Computed values

Q: What does GFN1-xTB (tight binding) give for GaAlAsP (space group Pm) (3 + 3 superlattice)?
A: The average volume per atom is 22.2 Å3/atom.

In experiments on Li2AgSb (F-43m), the volume is 17.83 Å³/atom (diffraction).
Task: estimate the GGA-PBE result for Li2AgSb (lithium silver antimonide) (space group F-43m).
Answer: average volume per atom 18.4 Å3/atom

Task: estimate the SevenNet-0 (machine-learned potential) result for WMoRu6 intermetallic (space group P-6m2).
Answer: average volume per atom 14.4 Å3/atom

Q: What does vdW-DF-cx give for HfZrCl8 (hafnium zirconium chloride) (space group P2) (1 + 1 superlattice)?
A: The average volume per atom is 27.1 Å3/atom.